Computed values

When GeHfO8Si2 [I-4m2, no. 119] is calculated with r²SCAN, the volume per atom is 10.1 Å³/atom.
When a sheet of Ti4S4TeSe3 is calculated with PBEsol (remark: doubtful: the cell and its end members may not have kept one structure), the mixing energy relative to isostructural TiSSe and TiSTe sheets is -1.042 meV/atom.
When the (100) surface of monoclinic CoGe [C2/m] (11.4 Å film) is calculated with LDA (remark: doubtful: it includes the strain energy of another functional's geometry), the surface energy is 2.17 J m⁻².
When As2BiHf3Ru3 [P3, no. 143] is calculated with PBE, the N(E) within ~0.4 eV of EF is 0.504 states/eV per atom.
Experimentally, SrB6 (Pm-3m) has a work function of 2.67 eV (Richardson constant 0.14 A/cm2K2). We ran HSE06 on the (110) surface of SrB6 [Pm-3m] (14.8 Å film) and found that its E_vac − EF is 5.00 eV.
We ran HSE06 on AlBN2 [R3m] and found that its calculated E_gap is 4.41 eV.
We ran r²SCAN on CHfNZr [R3m, no. 160] and found that its N(E) within ~0.2 eV of EF is 0.226 states/eV per atom and its mean Fermi velocity ⟨vF⟩ is 8.956 10⁵ m/s.
We ran PBEsol on AsGa2In3Sb4 [R3m, no. 160] and found that its N(E) within ~0.4 eV of EF is 0.091 states/eV per atom.
Experiment gives PbS (Fm-3m) an electron affinity of 4.6 eV (300 K). When the (001) surface of galena (PbS) [Fm-3m] (9.0 Å film) is calculated with HSE06, the electron affinity (EA) is 3.35 eV.
We ran PBE on GeHfO8SiSn [P2, no. 3] (remark: doubtful) and found that its hole effective mass (harmonic mean over directions) is 2.145 m_0.
We ran PET-MAD-S 1.6 (machine-learned potential) on the (11-20) surface plane of aluminum diboride [P6/mmm, no. 191] (6.0 Å film) and found that its surface energy is 2.44 J m⁻².
We ran r²SCAN on an oxygen-for-nitrogen substitution (site 3 of 4) in N4NbZr3 [I4/mmm, no. 139] (12.5% O) and found that its unit cell dimension a is 4.532 angstrom, its unit-cell edge length c is 18.31 angstrom, its mean dopant–neighbour distance over the 6 closest atoms is 2.318 angstrom and its ΔV_atom/V_atom is 0.148 %.
We ran PBEsol on ordered CuIn0.5Al1.5 [Fmm2, no. 42] and found that its calculated E_gap is 0.00 eV.
Experimentally, TaGe2 (P6222) has a volume of 15.79 Å³/atom (diffraction). When tantalum digermanide [P6222, no. 180] is calculated with PBE, the volume per atom is 16.4 Å³/atom.
We ran PBEsol on a nanosheet of platinum(IV) sulfide [P-3m1, no. 164] (2 layers) and found that its me* is 0.37 m_0.
When HfO12Sr4Ti2Zr [Pmm2, no. 25] is calculated with PBEsol (remark: doubtful), the hole effective mass (harmonic mean over directions) is 1.407 m_0.
We ran MACE-MPA-0 (machine-learned potential) on Ge2Hf3O16Si2Sn [Pmm2, no. 25] and found that its volume per atom is 10.7 Å³/atom.
When a nanosheet of BiGe2Sb3Te8 [Cm, no. 8] (1 layer) is calculated with rev-vdW-DF2, the formation energy is -0.07 eV per atom.
We ran PBEsol on the (11-20) surface plane of BiNaTe2 [R3m, no. 160] (5.2 Å film) and found that its ionization potential is 5.28 eV.
When a silicon-for-germanium substitution in Cu2Ge2La [I4/mmm, no. 139] (10% Si) is calculated with PBE, the N(E) within ~0.4 eV of EF is 0.283 states/eV per atom.
When the (11-20) surface plane of AlAs3Ga2 [P3m1, no. 156] (4.0 Å film) is calculated with WC (remark: doubtful: it includes the strain energy of another functional's geometry), the surface energy is 0.62 J m⁻².
When GeSb2SeTe3 [R3m, no. 160] is calculated with SCAN (remark: doubtful: it includes the strain energy of another functional's geometry), the formation energy is -0.10 eV per atom.
When C3Ge5 [P-43m, no. 215] is calculated with PBE, the density is 5.575 g/cc, the average distance from each atom to its closest neighbor is 2.107 angstrom, the unit cell dimension a is 4.917 angstrom and the C–neighbour distance averaged over the 4 closest atoms is 2.080 angstrom.
We ran PBEsol on the (10-10) surface of Mg2PtSi [P63/mmc] (11.1 Å film) and found that its N(E) within ~0.2 eV of EF is 0.333 states/eV per atom.
We ran PBE on a (10-10) film of TaNbC2 (about 8 Å thick, with Ge for the outermost C) and found that its E_vac − EF is 5.05 eV.
When a (11-20) film of CoPdNi (about 8 Å thick, with In for the outermost Pd) is calculated with r²SCAN, the calculated E_gap is 0.00 eV.
When Al2As2GaP [P3m1, no. 156] is calculated with PBEsol, the unit cell dimension a is 3.963 angstrom and the unit-cell edge length c is 9.700 angstrom.
When a neutral molybdenum-on-tungsten antisite in Mo2Si6W [C222, no. 21] (36-atom cell, from the pure elements) is calculated with PBE (remark: doubtful: it includes the strain energy of another functional's geometry), the E_form is -0.59 eV.
We ran PBE on the (010) surface of Zr3WRu2Si3 [Amm2] (17.8 Å film) and found that its average distance from each atom to its closest neighbor is 2.579 angstrom, its vertical distance between the film's topmost and bottommost nuclei is 16.43 angstrom and its shortest interatomic distance is 2.405 angstrom.
We ran HSE06@PBE on a nanosheet of MoS6W2 [Cm, no. 8] (2 layers) (remark: doubtful) and found that its ionization potential is 5.46 eV.
We ran AM05 on gallium trihydride [Fd-3m, no. 227] and found that its volume per atom is 12.6 Å³/atom.
When the (001) surface plane of Al12W [Im-3, no. 204] (3.8 Å film) is calculated with PBEsol, the N(E) within ~0.2 eV of EF is 0.644 states/eV per atom.